formula, space group, functional, remark, ΔE_f [eV per atom], expt.
elpasolite caesium silver antimony chloride, -, revPBE+D3, -, -1.42, -
In4Se3, Pnnm, revTPSS, -, -0.41, -
Cr5Si3, I4/mcm, revTPSS, -, -0.37, formation enthalpy -64 kcal/mol (298 K)
FeOCl (ferric oxychloride), Pmmn, revPBE+D3, D3 may have made this false, -1.04, "formation enthalpy -411 kJ/mol, or -1.42 eV/atom (powder, 298.15 K, HCl solution calorimetry)"
DyCuGe, P63mc, PBE0, -, -0.79, -
tetragonal sodium tetrathiophosphate, -, r2SCAN+rVV10, -, -1.06, -
monoclinic zirconium oxide, P21/c, r2SCAN0, -, -3.83, "formation enthalpy -3.737 eV/atom (monoclinic, 298 K)"
TaPt3, P21/m, "r2SCAN, corrected for spin-orbit coupling", -, -0.75, -
TmAu3, Pmmn, SCAN, -, -0.87, -
Cr2(SO4)3 (chromium(III) sulphate), R-3, r2SCAN+D3, D3 may have made this false, -1.75, formation enthalpy -2931 kJ/mol (298 K)
Cs2SnP2Se6, P21/c, MS2, -, -0.67, -
NaSmP2S6, P21/c, HSE06, -, -1.05, -
spinel iron thiochromite, -, PBEsol, -, -0.62, "formation enthalpy -488.4 kJ/mol (powder, 298.15 K, solid-state galvanic cell EMF)"
CsCuZrS3, Cmcm, vdW-DF3-opt2, -, -1.39, -
Nb5Ga3, I4/mcm, r2SCAN, -, -0.41, "formation enthalpy -212 kJ/mol (powder, high-temperature direct synthesis calorimetry)"
YAB (yttrium aluminum borate), R32, rev-vdW-DF2, -, -3.00, -
ScAg2, I4/mmm, revPBE+D3, -, -0.33, -
rock-salt RbF, Fm-3m, LDA, -, -2.85, "formation enthalpy -557.7 kJ/mol, or -2.89 eV/atom (B1, 298.15 K)"
KAg11V4O16, Pbca, RPBE, it relaxed far from the starting structure, -1.15, -
YCd4O(BO3)3, Cm, vdW-DF3-opt2, -, -2.17, -
LaIr2, Fd-3m, HSEsol, -, -0.78, -
orthorhombic perovskite samarium ferrite, -, PBEsol, -, -2.44, "formation enthalpy -1355 kJ/mol (298.15 K, solid-state electrochemical cells and DSC)"
PbCu2O2, C2/c, BEEF-vdW, -, -0.73, -
rock-salt nickel monoxide, -, r2SCANh, -, -1.48, "formation enthalpy -240 kJ/mol, or -1.24 eV/atom (cubic, 298 K)"